First-principles data

Compound & Symmetry & Functional & Volume [Å³ per atom] & expt. \\
\hline
V6Ga2P & P-62m, No. 189 & r²SCAN & 13.8 & - \\
TaFe4Au & F-43m, No. 216 & r²SCAN & 13.4 & - \\
Ca3Ce2PaN6 & C2/m & r²SCAN & 15.8 & - \\
Pt & P63/mmc, No. 194 & r²SCAN & 15.3 & Pt (Fm-3m): volume 15.09 Å³/atom (diffraction) \\
WRu3 & P-6m2, No. 187 & r²SCAN & 14.1 & - \\
Y4ZnTe3 & Cmmm, No. 65 & r2SCAN+rVV10 & 28.2 & - \\
BiMgTeO6 & P-31c, No. 163 & r²SCAN & 12.3 & - \\
IrPdPt3 & P-1, No. 2 & r²SCAN & 15.0 & - \\
Li4Np3TiS8 & R-3m, No. 166 & r²SCAN & 20.3 & - \\
Fe3AsN & I4/mcm, No. 140 & r²SCAN & 11.9 & - \\
TlPdBr3 & C2/c, No. 15 & r2SCAN+rVV10 & 30.0 & - \\
Cs2TlGaCl6 & Fm-3m & r2SCAN+rVV10 & 30.6 & - \\